Calculated properties

Within r2SCAN, Mn2NiSSe2 (P3m1) (remark: doubtful) is found to have a calculated band gap of 0.00 eV.
ordered Hf0.5Zr0.5S2 (Cmmm) (pressure: 4 GPa) was studied in HSE06@PBE, where its calculated band gap equals 1.10 eV.
Within PBE, ordered Ge0.1Si0.9 (R3m) (under uniaxial strain of +2% in the [1-100] direction, other dimensions fixed) is found to have a calculated band gap of 0.50 eV.
V2NbN3 (P-6) (+0.75% biaxial strain in the (0001) plane) was studied in LDA, where its calculated band gap equals 0.00 eV.
Within PBE0@PBE, SiZrO4 (I-4m2) (-2.4% biaxial strain in the (001) plane) is found to have a calculated band gap of 5.82 eV. Experiment gives unstrained SiZrO4 (body-centred tetragonal, I41/amd) a band gap of 6.5 eV (approximate experimental value).
K2HgTiTe4 (I-42m) (-4.5% equibiaxial strain in (001), other strain components zero) was studied in PBEsol, where its calculated band gap equals 1.00 eV.
Within mBJ, Pb2SSe (C2/m) (+1% biaxial strain in the (001) plane) is found to have a calculated band gap of 1.01 eV. As measured, unstrained PbS0.5Se0.5 (alloy, Fm-3m) has a band gap of 0.33 eV (300 K).
Within HSE06, TlScS2 (P6_3/mmc) is found to have a calculated band gap of 1.34 eV. Experiment gives TlScS2 (P63/mmc) a band gap of 1.51 eV (optical).
Within GFN1-xTB (tight binding), ordered Hf0.25Ti0.75O2 (Pm) ((001)-plane biaxial strain: +1%) (remark: doubtful: it relaxed to a cell whose proportions differ from the given one's by over 8%) is found to have a calculated band gap of 2.01 eV.
Within PBE, GaSn (Imm2) (+2% biaxial strain in the (001) plane) is found to have a calculated band gap of 0.00 eV.
KAuO2 (Cmcm) (on the lattice of KCuO2) was studied in LDA, where its calculated band gap equals 1.63 eV.
Within PBEsol, Fe4Co5Pt (Cmmm) (under uniaxial strain of -0.5% in the [001] direction) is found to have a calculated band gap of 0.00 eV.
zinc-blende GaP (F-43m) (under uniaxial strain of +2% in the [110] direction) was studied in PBE0@PBE, where its calculated band gap equals 2.70 eV. Experimentally, unstrained GaP (zincblende, F-43m) has a band gap of 2.35 eV (0 K).
Ge3Si3N8 (R3) (+4.5% shear strain between [0001] and [11-20]) was studied in HSE06@PBE, where its calculated band gap equals 4.46 eV.
Within r2SCAN, ordered K0.5Rb0.5AlGeO4 (P3) ((0001)-plane biaxial strain: +3%) is found to have a calculated band gap of 4.24 eV.
InSc3O6 (R3) was studied in optB88-vdW, where its calculated band gap equals 3.82 eV.
HfTaSi4 (Pmma) was studied in LDA, where its calculated band gap equals 0.00 eV.
NaBiS2 (P4/mmm) was studied in PBE, where its calculated band gap equals 0.00 eV. In experiments on NaBiS2 (alloy, Fm-3m), the band gap is 1.4 eV (nanostructure, optical absorption).
Within HSE06@PBE, ZrSiC2 (P3m1) (P3m1 configuration, 38% heteroatomic pairs) is found to have a calculated band gap of 0.85 eV.
InGa2P3 (Imm2) (fixed InGa2As3 cell) was studied in LDA, where its calculated band gap equals 0.51 eV.
Within vdW-DF-C09, SnGe5Se6 (Pm) (+1% biaxial strain in the (001) plane) is found to have a calculated band gap of 0.21 eV.
rutile SnO2 was studied in GW (G₀W₀@PBE), where its calculated band gap equals 2.52 eV. In the lab, it shows a band gap of 3.5 eV (approximate).
Within LDA, ordered ZnS0.25Se0.5Te0.25 (Cm) is found to have a calculated band gap of 1.08 eV.
Within optB86b-vdW, W2C (P-31m) is found to have a calculated band gap of 0.00 eV. Experiment gives W2C (orthorhombic, Pbcn) a band gap of 0 eV (metallic, no gap).